At the r²SCAN-L level, trichromium silicide (Cr₃Si) [Fm-3m, #225] (-0.8% [001] uniaxial strain) (remark: doubtful) shows a near-Fermi-level density of states (DOS, window half-width ≈ 0.2 eV) of 0.493 states/eV per atom, a Fermi-surface average of vF of 2.814 10⁵ m/s, a spin polarization near EF of -82.04 %, a max. atomic spin moment ms of 1.627 Bohr magnetons, a strain energy per atom of 0.355 meV per atom and a longitudinal stress in uniaxial tension (+) or compression (−) of -2.102 GPa.
At the LDA level, MgGa2Se4 [P-42m] shows a theoretical direct gap Eg,dir of 1.237 eV. When MgGa2Se4 (defect chalcopyrite-like, tetragonal, I-4) is measured, the band gap is 2.96 eV (powder, 300 K, UV-Vis-NIR diffuse reflectance).
According to r²SCAN, Mg₄S₄SeTeZn₂ [Cm, #8] (+1.5% shear, axes [001] and [010]) (remark: without LO-TO splitting) has a highest Γ-point phonon frequency of 352 cm⁻¹.
At the PET-OMAD-S (machine-learned potential) level, RbSbSn [P3m1, #156] shows a GH of 11.61 GPa, an E_Hill of 30.23 GPa, an elastic modulus C11 of 44.97 GPa, an elastic modulus C12 of 21.03 GPa, an elastic modulus C13 of 16.41 GPa and an elastic modulus C33 of 34.20 GPa.
At the r²SCAN level, CuZr₂ [C2/m, #12] (at 7.5 GPa) shows a near-Fermi-level density of states (DOS, window half-width ≈ 0.2 eV) of 0.894 states/eV per atom.
According to HLE17, Cd₂I₆Mn [P-31m, #162] has an average electron effective mass of 1.54 mₑ.
According to HSE06, Zr2TiS2Se4 [P3m1] has a theoretical direct gap Eg,dir of 0.727 eV.
According to HSE06, Ta2WCN2 [Pm] has an enthalpy of formation of -0.7 eV per atom.